DFT results

When EuMg5 [P6/mmm] is calculated with HSE12s, the volume is 27.9 Å³/atom. When EuMg5 (P63/mmc) is measured, the volume is 28.07 Å³/atom (diffraction).
We ran r²SCAN+SOC on ordered Sn0.25Ge0.125Si0.625 [Imm2] and found that its energy of formation is 0.14 eV/atom.
When CaGe4O9 [C2] is calculated with DFT (r2SCAN), the mean electron mass is 0.36 m_e.
We ran DFT (r2SCAN) on KNa2Pb2Cl8 [P-1] (remark: doubtful: the average over energy may be far from the value at the Fermi level itself, and can even change the other way) and found that its density of states within about 0.4 eV of the Fermi level is 0.280 states/eV per atom.
When PbGe3SSe3 [Cm] (-0.75% uniaxial strain along [010]) is calculated with HISS, the calculated smallest direct gap is 1.111 eV, the energy relative to the unstrained cell is 0.222 meV/atom and the uniaxial stress, positive in tension is -0.374 GPa.
We ran SOGGA on MgIn2HfN4 [P2/m] and found that its hole mass (harmonic mean over directions) is 0.454 m_e.
We ran r²SCAN+rVV10 on HfFe4Zr [F-43m] (+2% uniaxial strain along [001]) and found that its net moment is 1.21 μB/atom.
We ran PET-OMat-S (machine-learned potential) on ordered InP0.375Sb0.625 [Cm] (Cm order with 42% unlike pairs) and found that its volume is 32.4 Å³/atom.